Simulation summary

Compound	Symmetry	expt.	Functional	Atomic volume [Å3/atom]
Ge3C	P3m1	-	GGA-PBE	18.3
ZrGa2-type TiAl2	-	volume = 16.09 Å³/atom (diffraction)	LDA	15.1
CuPt	P4/mmm	-	GGA-PBE	13.9
PbGeSi10	P1	-	PET-OMat-S (machine-learned potential)	22.0
V6BiSb3	R3m	-	LDA	17.3
Ga4AlAs2Sb3	P1	-	PET-MAD-S 1.6+D3(BJ) (machine-learned potential)	26.0
LuYIr6B3C	P-6m2	-	RPBE	13.6
TiTaRuCo	P4mm	-	GGA-PBEsol	14.1